(10-10)-oriented 2H-gallium phosphide surface, 13.3 Å slab | DFT-PBEsol | valence band maximum below the vacuum level 5.2 eV [expt.: GaP (F-43m): ionisation energy 6 eV (approximate)]
ZrTi4N5 in Immm, (001) surface, 15.2 Å film | optB88-vdW (remark: doubtful: it includes the strain energy of another functional's geometry) | surface energy σ 3.0 J/m^2
ThS3 in P21/m | r2SCAN+D3(BJ) | theoretical density 5.324 g cm⁻³ | nearest-neighbor distance averaged over all atoms 2.468 Å | unit-cell edge length a 5.463 Å | b 4.159 Å | lattice parameter c 9.083 Å | β angle of the conventional unit cell 97.24 °
orthorhombic silicon diselenide in Ibam, neutral Se antisite on the Si site (Se_Si), 36-atom simulation cell | PBE+D3(BJ) | average outward movement of the atoms coordinating the defect site 0.223 Å | maximum atomic displacement in the host lattice 0.393 Å
Au3CdP6 in C2 | SevenNet-l3i5 (machine-learned potential) | bulk modulus K 66 GPa
cubic BaSnO3 in Pm-3m, neutral Li interstitial, 35-atom cell, from the pure elements | PBE+D3(BJ) (remark: doubtful: it includes the strain energy of another functional's geometry) | E_f 0.3 eV
η-AuSn4 in Ccce, (001) surface, 13.0 Å film | optB88-vdW (remark: doubtful: it includes the strain energy of another functional's geometry) | surface energy σ 0.5 J/m^2
LaZn5 in P6/mmm | DFT-PBE (remark: doubtful: it includes the strain energy of another functional's geometry) | formation enthalpy -0.3 eV per atom [expt.: formation enthalpy -0.325 eV per atom (give or take 0.039, at 298 K, by solution calorimetry in tin)]
(110)-oriented H6KRb2Sc surface in Fm-3m, 9.7 Å slab | DFT-PBE | surface energy σ 0.3 J/m^2
ordered Hf0.6Zr0.4N in R-3m | rev-vdW-DF2 | N(E) within ~0.4 eV of EF 0.315 states/eV per atom
(010)-oriented ordered AlP0.5As0.25Sb0.25 surface in Cm, 4.1 Å slab | PBE+D3(BJ) | E_vac − E_CBM 3.5 eV
(10-10)-oriented 2H-silicon carbide surface in P63mc, slab thickness 13.4 Å, H-passivated | optB88-vdW | E_vac − E_CBM 2.2 eV
InS, sheet | DFT-PBE | valence band maximum below the vacuum level 5.8 eV
AlCNbTi in P-6m2, Al-site In (In_Al) (next to 6 Al and 6 Ti), +0.5% biaxial strain in the (0001) plane, 1/8 doping | DFT-r2SCAN | N(E) within ~0.4 eV of EF 0.325 states/eV per atom
ordered CdS0.2Te0.8 in Cm, Cd-site Al (Al_Cd) (site 4 of 5), on 1 of 15 sublattice sites | DFT-PBE | unit-cell edge length a 7.948 Å | b 4.584 Å | lattice parameter c 18.89 Å | average distance from the impurity site to the 4 nearest atoms 2.680 Å | relative change in volume per atom -0.017 %
HfO4Sn in Cmmm | HSE06@PBE | theoretical energy band gap 4.2 eV
ordered Ge0.125Si0.875 in R3 | DFT-r2SCAN | N(E) within ~0.4 eV of EF 0.077 states/eV per atom
CoMnNiPt, (110) surface slab, approximately 8 Å thick, indexed in the ordered unit cell, with Fe on the outermost Mn sites | DFT-r2SCAN | E_vac − EF 5.0 eV
BiSb3Se3Te3 in P1, neutral Se antisite on the Sb site (Se_Sb) (next to 3 Se and 3 Te), 30 atoms per supercell, pure elements as reference | PET-OMat-S+D3(BJ) (machine-learned potential) | E_f 1.1 eV
6R-calcium disilicide, neutral interstitial C atom (C_i), 24-atom simulation cell | DFT-PBEsol | N(E) within ~0.4 eV of EF 0.207 states/eV per atom
AlGaN2 in P3m1, (11-20) surface, 6.3 Å film | PET-MAD-S 1.6 (machine-learned potential) | surface energy σ 2.2 J/m^2
sodium orthovanadate in I-42m, vanadium-site Mo (Mo_V), on 1 of 4 sublattice sites | DFT-PBE | total magnetic moment per cell 1 μB | maximum atom-resolved spin moment 0.594 μB
MoSeTe in R3m, two-dimensional crystal, 2 monolayers | PBE+D3(BJ) (remark: doubtful) | E_vac − E_CBM 4.7 eV
(11-20)-oriented HgMgTe3Zn surface in P3m1, 6.7 Å slab | DFT-r2SCAN | valence band maximum below the vacuum level 5.5 eV